Simulation summary

Calculations on CuAu-I AlGaAs₂ with r2SCAN yield a theoretical min. direct gap of 1.546 eV.

With SevenNet-l3i5 (machine-learned potential), we obtain for La2NClI2 (P-4m2) a minimum optical phonon frequency ω_min at the Γ point (imaginary modes negative) of -170.0 cm⁻¹.

With GFN1-xTB (tight binding), we obtain for B1 AgCl an average volume per atom of 22 Å³/atom. As measured, it has a volume of 21.33 Å³/atom (diffraction).

With PBE, we obtain for L10 NiFe (P4/mmm) ((001) in-plane biaxial strain of +1%, no out-of-plane cell relaxation) a mean NN distance of 2.539 angstrom, a distance from nickel to the closest atom in its first coordination shell of 2.539 angstrom and a largest Ni–ligand distance in the first coordination shell of 2.543 angstrom.

Calculations on InGaAlP₃ (Imm2) ((001) plane strained biaxially by +3%) with PBE+D3(BJ) yield an electron band mass of 0.12 m₀.

With PBE, we obtain for CsSrBr₃ (Pm3̄m) (fixed CsCaBr₃ cell) a bulk modulus B0 of 30 GPa.

Calculations on CoNiMo₂O₈ (C2/m) with PBE+U yield a formation energy per atom of -1.8 eV per atom.

With LDA (VWN), we obtain for Lu₂Ge₂O₅ (P3̄m1) an electron band mass of 0.36 m₀.

Calculations on alpha-alane (AlH₃) ((0001) in-plane biaxial strain of -2.4%, no out-of-plane cell relaxation) with MACE-MPA-0 (machine-learned potential) (remark: without LO-TO splitting) yield a highest phonon wavenumber at q = 0 (without LO–TO splitting) of 1966 cm⁻¹.

Calculations on RbCaInP2 (P-4m2) with MACE-MPA-0 (machine-learned potential) yield a second-order elastic constant C11 of 33.21 GPa, a second-order elastic constant C12 of 18.16 GPa, a second-order elastic constant C13 of 13.79 GPa, a second-order elastic constant C33 of 43.68 GPa and a second-order elastic constant C44 of -64.51 GPa.

Calculations on SrPbTi₂O₆ (P4/mmm) ((001) plane strained biaxially by +1%) with HSE03 yield a theoretical min. direct gap of 3.009 eV.

With PBE+D3(BJ), we obtain for WMoS₂Se₂ (P6̄m2) a harmonic average of the effective mass of holes over crystal directions of 0.756 m₀, a GH of 45.39 GPa, a VRH Young's modulus of 108.9 GPa, a second-order elastic constant C11 of 218.6 GPa and a second-order elastic constant C12 of 46.29 GPa.